First-principles data

SevenNet-0 (machine-learned potential) predicts that Sc₂InGaO₆ (R32) (R32 configuration, 0% heteroatomic pairs) has a volume per atom of 11.8 Å^3/atom. PBE0 gives PbSi₅C₆ (P3m1) a calculated minimum direct energy gap of 2.583 eV. PET-OMAD-S (machine-learned potential) gives MnP-type platinum monosilicide ((001) biaxial strain, ε = -1.5%) an energy relative to the unstrained structure of 5.816 meV atom⁻¹ and an average of the two in-plane principal stresses (tension taken as positive) of -3.963 GPa. DFT-PBEsol predicts that WRe3B8 (Imm2) (+2.4% biaxial strain in the (001) plane, other dimensions held) has an electronic DOS in a window of about ±0.4 eV centered on the Fermi energy of 0.272 states/eV per atom and an average of the two in-plane principal stresses (tension taken as positive) of 20.43 GPa. optB88-vdW predicts that CdSnSSe (R3m) has a formation energy per atom of -0.57 eV per atom. revPBE predicts that HfMo2 (Fd-3m) (-0.5% uniaxial strain along [110]) has an electronic DOS in a window of about ±0.2 eV centered on the Fermi energy of 0.526 states/eV per atom. PBE+D3(BJ) gives TaW₃S₆Te₂ (P3m1) (+1.5% uniaxial deformation along [1-100], cell otherwise fixed) an average nearest-neighbour interatomic distance of 2.483 angstrom, a minimum first-shell distance around S of 2.408 angstrom and a maximum first-shell S–neighbour separation r_max of 2.440 angstrom. PW91 predicts that GeSi₅C₅Sn (P3m1) has a calculated energy gap of 0.00 eV. vdW-DF-cx predicts that lead zirconium oxide (Amm2) has an energy per atom referenced to the Pm-3m structure of -21.55 meV atom⁻¹. rev-vdW-DF2 gives InAl5P6 (P3m1) a volume per atom of 21.7 Å^3/atom. WC gives BaPd₂PAs (P4mm) an electronic DOS in a window of about ±0.2 eV centered on the Fermi energy of 0.392 states/eV per atom. GW (G0W0 from PBE) predicts that 2H-SiC (P63mc) (started as wurtzite) has a calculated energy gap of 3.17 eV. Experimentally, SiC (P63mc) has a band gap of 3.2 eV (2H). GW (G0W0 from PBEsol) gives YTaO4 (P-4m2) a calculated minimum direct energy gap of 4.176 eV. In the lab, YTaO4 (C2/c) shows a band gap of 5.0 eV (transmittance). DFT-PBEsol gives elemental antimony (P4/mmm) an electronic DOS in a window of about ±0.4 eV centered on the Fermi energy of 0.508 states/eV per atom. revPBE predicts that FeCoB₂ (P2₁/m) (under uniaxial strain of +3% in the [001] direction) has a net spin moment of 0.28 μ_B/atom. PET-OMAD-S (machine-learned potential) gives LiLaAg₂ (P4/mmm) (under uniaxial strain of +1.6% in the [110] direction) an energy relative to the unstrained structure of 0.308 meV atom⁻¹ and a uniaxial normal stress (compression negative) of 0.274 GPa. DFT (LDA) predicts that CuAl2-type Ta₂Ni has an electronic DOS in a window of about ±0.2 eV centered on the Fermi energy of 1.015 states/eV per atom. rev-vdW-DF2 predicts that tantalum monoarsenide (I4₁md) has a volume per atom of 17.6 Å^3/atom. LAK predicts that Ac₃Si (P6₃/mmc) (remark: doubtful: it includes the strain energy of another functional's geometry) has a formation energy per atom of 0.03 eV per atom. vdW-DF predicts that RuIr (R-3m) (sheared by +2.4% between the [0001] and [1-100] axes) has an electronic DOS in a window of about ±0.2 eV centered on the Fermi energy of 1.022 states/eV per atom, a mean Fermi velocity ⟨vF⟩ of 6.469 10⁵ m/s, an energy relative to the unstrained structure of 4.616 meV atom⁻¹ and a shear stress of 4.136 GPa. MACE-MPA-0 (machine-learned potential) predicts that TlPbI₂Br (Pmmm) has a formation energy per atom of -0.79 eV per atom. DFT-r2SCAN gives Hg₆S₅Se (P3m1) (remark: doubtful: it includes the strain energy of another functional's geometry) a formation energy per atom of -0.19 eV per atom. rigid-ion Morse (force field) predicts that high quartz (silicon dioxide) has a volume per atom of 13.8 Å^3/atom. In the lab, it shows a volume of 13.23 Å³/atom (diffraction). DFT-PBE predicts that CrTiCN (Cm) (sheared by +2.4% between the [001] and [010] axes) has an electronic DOS in a window of about ±0.4 eV centered on the Fermi energy of 0.317 states/eV per atom and a maximum local spin moment of 1.887 μB. MACE-MPA-0 (machine-learned potential) gives Mn₃AgN (P-4m2) ((001) biaxial strain, ε = -0.5%) (remark: doubtful) an energy relative to the unstrained structure of 0.379 meV atom⁻¹ and an average of the two in-plane principal stresses (tension taken as positive) of -0.993 GPa. DFT-PBEsol gives zinc(II) sulfide (P6₃mc) ((0001) biaxial strain, ε = +2%) a strain perpendicular to the (0001) plane of -1.275 %. revPBE gives CaPb₂ (P6₃/mmc) ((0001) biaxial strain, ε = -2%) a volume per atom of 33.6 Å^3/atom. DFT-PBE predicts that filled skutterudite PrFe₄P₁₂ has a cell length a of 7.816 angstrom. In experiments on it, a = 7.815 Å (filled skutterudite). DFT-PBE predicts that Ga₅AlN₆ (P3m1) ((10-10) biaxial strain, ε = -1.2%) has a c-axis length of 15.44 angstrom, a ρ of 5.589 g/cm³, an average nearest-neighbour interatomic distance of 1.938 angstrom, a minimum first-shell distance around N of 1.892 angstrom, a maximum first-shell N–neighbour separation r_max of 1.966 angstrom and a strain perpendicular to the (10-10) plane of 0.740 %. DFT-PBEsol predicts that Ga₂Al₂SnO₈ (C2/m) ((100) biaxial strain, ε = -1%) has a volume per atom of 11.1 Å^3/atom. DFT-PBEsol gives cubic trilithium bismuthide (under biaxial strain of +2.4% in the (001) plane, other dimensions fixed) an energy relative to the unstrained structure of 3.310 meV atom⁻¹ and an average of the two in-plane principal stresses (tension taken as positive) of 1.414 GPa. DFT-PBEsol gives Sr₂RuNbO₆ (P4/mmm) (under uniaxial strain of -1% in the [001] direction) a volume per atom of 12.4 Å^3/atom.